First-principles data

Q: What does PBEsol give for titanium-site molybdenum (MoTi) in Heusler TiCo<sub>2</sub>Sn (x_Mo = 25%)?
A: The lattice parameter a is 6.012 angstrom, the average distance from the dopant site to its 8 nearest neighbors is 2.602 angstrom and the volume change per atom is 0.426 %.

Q: What does r2SCAN give for Cd<sub>2</sub>ZnS<sub>2</sub>Te (Imm2)?
A: The ΔE<sub>f</sub> is -0.7 eV atom⁻¹.

Task: estimate the PET-OMat-S (machine-learned potential) result for Y<sub>4</sub>BSeS<sub>2</sub> (Cmmm).
Answer: bulk modulus 81 GPa

Q: What does LDA give for the (100) facet of Cd<sub>2</sub>SnSiP<sub>4</sub> (I-4) (thickness t = 14.4 Å)?
A: The electron affinity χ is 4.2 eV.

Q: What does PBEsol give for the (10-10) facet of HfRh<sub>3</sub>Ge<sub>2</sub> (P6<sub>3</sub>/mmc) (thickness t = 7.3 Å)?
A: The vacuum work function is 4.7 eV.

Task: estimate the r²SCAN+D3(BJ) result for neutral antisite selenium on the tellurium sublattice (SeTe) (site 3 of 6) in Bi<sub>4</sub>Sb<sub>2</sub>Se<sub>3</sub>Te<sub>6</sub> (P3m1) (60-atom supercell).
Answer: average outward movement of the atoms coordinating the defect site -0.053 angstrom and maximum host-atom displacement 0.164 angstrom

Q: What does PBEsol give for lead-site aluminum (AlPb) in PbHfO<sub>3</sub> (R3c) (on 1 of 6 sublattice sites)?
A: The total spin magnetic moment of the cell is 1 Bohr magnetons and the maximum spin magnetic moment on a single atom is 0.159 Bohr magnetons.

Q: What does r2SCAN give for the (110) facet of Zr<sub>2</sub>Ru<sub>3</sub>PdSi<sub>3</sub> (Amm2) (thickness t = 7.1 Å)?
A: The mean density of states in a window of roughly ±0.2 eV centred on E<sub>F</sub> is 0.623 states/eV per atom.

Q: What does LDA give for Pb substituting for Sn in MnZnSnO4 (Imma) (1 in 4)?
A: The mean density of states in a window of roughly ±0.4 eV centred on E<sub>F</sub> is 0.234 states/eV per atom.

Task: estimate the HSE06 result for Heusler MnFe<sub>2</sub>Ge.
Answer: net spin moment 2.0 μB/atom
In the lab, MnFe2Ge (alloy, P63/mmc) shows a saturation moment per atom of 1.375 μB (saturation magnetization).

Q: What does r²SCAN+SOC give for TaIrRhZn (I-4m2)?
A: The ΔE<sub>f</sub> is -0.7 eV atom⁻¹.

Task: estimate the r²SCAN+SOC result for Ta<sub>3</sub>NbW<sub>2</sub>Ru<sub>2</sub> (Pmm2) (remark: doubtful: the average over energy may be far from the value at the Fermi level itself, and can even change the other way).
Answer: mean density of states in a window of roughly ±0.4 eV centred on E<sub>F</sub> 0.477 states/eV per atom

Task: estimate the r2SCAN result for gallium-site zinc (ZnGa) in FeRhCoGa (F-43m) (on 1 of 8 sublattice sites) (remark: doubtful: the average over energy may be far from the value at the Fermi level itself, and can even change the other way).
Answer: mean density of states in a window of roughly ±0.4 eV centred on E<sub>F</sub> 0.252 states/eV per atom and spin polarisation of the electronic states near the Fermi level 33.37 %

Task: estimate the PBEsol result for Sc substituting for Zr in ZrMo2O8 (C2/c) (1 in 4).
Answer: total spin magnetic moment of the cell 0.988 Bohr magnetons and maximum spin magnetic moment on a single atom 0.095 Bohr magnetons

Task: estimate the r2SCAN result for a neutral vacant barium site (VBa) in BaIr (R-3m) (28-atom supercell).
Answer: average outward movement of the atoms coordinating the defect site 0.024 angstrom and maximum host-atom displacement 0.092 angstrom

Task: estimate the PBEsol result for chromium-site cobalt (CoCr) in CrPt<sub>2</sub>Pd (P4/mmm) (on 1 of 8 sublattice sites).
Answer: mean density of states in a window of roughly ±0.4 eV centred on E<sub>F</sub> 1.241 states/eV per atom, spin polarisation of the electronic states near the Fermi level 36.29 %, total spin magnetic moment of the cell 21 Bohr magnetons and maximum spin magnetic moment on a single atom 2.770 Bohr magnetons

Q: What does r2SCAN give for the (101) facet of Tl<sub>2</sub>SeCl<sub>2</sub>Br<sub>4</sub> (I4/m) (thickness t = 11.6 Å)?
A: The ionization energy is 6.9 eV.

Q: What does r²SCAN+D3(BJ) give for cadmium-site antimony (SbCd) in CdZn<sub>4</sub>SeTe<sub>4</sub> (Cm) (on 1 of 5 sublattice sites) (remark: doubtful: it includes the strain energy of another functional's geometry)?
A: The energy of substitution is 2.8 eV.

Task: estimate the r2SCAN result for Rb<sub>2</sub>IBrF<sub>2</sub> (Cmcm).
Answer: average volume per atom 28 Å^3/atom

Task: estimate the r2SCAN result for Au<sub>2</sub>Ag<sub>7</sub>InSn<sub>2</sub> (P3m1).
Answer: mean density of states in a window of roughly ±0.4 eV centred on E<sub>F</sub> 0.294 states/eV per atom

Task: estimate the SOGGA result for MgTa<sub>2</sub>S<sub>4</sub> (Pnnm).
Answer: average volume per atom 17 Å^3/atom

Q: What does PBEsol give for Mg<sub>7</sub>In<sub>2</sub>Ga<sub>2</sub> (C2/m)?
A: The closest atom–atom distance is 2.738 angstrom.

Task: estimate the rVV10 result for a 2D sheet of Li2ThBr6 (P-31m, #162) (2L).
Answer: ionization energy 7.5 eV

Q: What does r2SCAN give for zinc-site indium (InZn) in Mg<sub>2</sub>IrZn<sub>2</sub> (C2/c) (on 1 of 12 sublattice sites)?
A: The energy of substitution is 0.3 eV.